Simulation summary

Task: estimate the r2SCAN meta-GGA result for CaPtGa (Pnma).
Answer: volume 19.8 Å^3/atom
As measured, it has a volume of 20.14 Å³/atom (diffraction).

Q: What does r2SCAN meta-GGA give for CuPt-ordered In0.5Ga0.5P?
A: The volume is 23.0 Å^3/atom.

Q: What does r²SCAN+rVV10 give for GaSn2Si2 (I-4, No. 82)?
A: The volume is 26.1 Å^3/atom.

Task: estimate the r²SCAN+D4 result for TiNbTe3 (Cm).
Answer: volume 25.8 Å^3/atom

Task: estimate the r2SCAN meta-GGA result for Sr2MgTeO6 (R-3).
Answer: volume 12.4 Å^3/atom

Q: What does r²SCAN+U give for Na2Ni5O10 (C2/m, No. 12)?
A: The volume is 11.3 Å^3/atom.

Task: estimate the r2SCAN meta-GGA result for Pr2ZnNiO6 (P21/c, No. 14).
Answer: volume 11.4 Å^3/atom

Q: What does r²SCAN+rVV10 give for KMgHF2 (Pmma, No. 51)?
A: The volume is 12.5 Å^3/atom.